{"compound": "L12 Fe3Ge", "system": "+1.6% biaxial strain in the (001) plane", "method": "mBEEF", "average volume per atom [Å³ per atom]": 12.1, "experimental value": "unstrained Fe3Ge (P63/mmc): volume = 12.21 Å³/atom (diffraction)"}
{"compound": "Ti4C2GeAl", "space_group": "#187", "method": "r2SCAN meta-GGA", "average volume per atom [Å³ per atom]": 13.6}